Simulation summary

ordered AgIn₀.₅Ga₀.₅Te₂ [I4̄, No. 82] by SevenNet-l3i5+D3(BJ) (machine-learned potential) => volume 31.8 A^3/atom
ordered BiSbTe₂.₅Se₀.₅ [P1, No. 1], neutral tellurium vacancy (site 3 of 5), 30 atoms per supercell, pure elements as reference by GGA-PBEsol (remark: doubtful: it includes the strain energy of another functional's geometry) => defect formation energy 1.69 eV
rhombohedral Al4C3 [R-3m], (11-20) surface, 5.0 Å film by LDA => computed band gap 0.22 eV; vs measured: bulk Al4C3 (R-3m): band gap = 2.3 eV (single crystal, optical absorption)
corundum-type Ti₂O₃ [R3̄c, No. 167] by GGA-PBE => volume 10.6 A^3/atom; vs measured: volume = 10.53 Å³/atom (diffraction)
SnC [Fm3̄m, No. 225], (001) surface, 11.9 Å slab by GGA-PBEsol => γ_surf 0.83 J m⁻²
Ga2Al3 [Immm], (010) surface, 10.3 Å film by rSCAN => N(E) within ~0.2 eV of E_F 0.429 states/eV per atom
TiSi₄C₅ [R3m, No. 160], phosphorus substitutional on carbon (site 2 of 5), site fraction 1/20 by PBE+rVV10L (remark: doubtful: it includes the strain energy of another functional's geometry) => substitution energy 1.37 eV
SnZrSrBaO₆ [I4/mmm, No. 139] by WC (remark: doubtful: it includes the strain energy of another functional's geometry) => Ba₂ZrSnO₆–Sr₂ZrSnO₆ mixing energy (P4/mmm endmembers as reference) 2.334 meV per atom
MoNbN₂ [P6₃/mmc, No. 194], (112̄0) surface, 4.4 Å slab by GGA-PBE => N(E) within ~0.2 eV of E_F 0.830 states/eV per atom
orthorhombic tridymite (SiO₂) [C222₁, No. 20], gallium substitutional on silicon, site fraction 1/12 by r²SCAN => total magnetic moment per cell 1 Bohr magnetons, largest local spin magnetic moment μ_spin 0.156 Bohr magnetons
LiF [Fm-3m], (001) surface, 17.6 Å film by GGA-PBE => EA 0.76 eV; vs measured: LiF (Fm-3m): electron affinity = 1 eV (nanostructure, 15 nm nanocrystalline film on Si(001), not epitaxial, (e)
HfZrO4 [Pc], S substituting for O (site 4 of 4), 1 in 16 by GGA-PBEsol => unit-cell parameter a 5.143 Å, b-axis length 5.305 Å, unit-cell parameter c 5.181 Å, ⟨d⟩ from the doped site to its 3 NNs 2.449 Å, relative change in volume per atom 1.489 %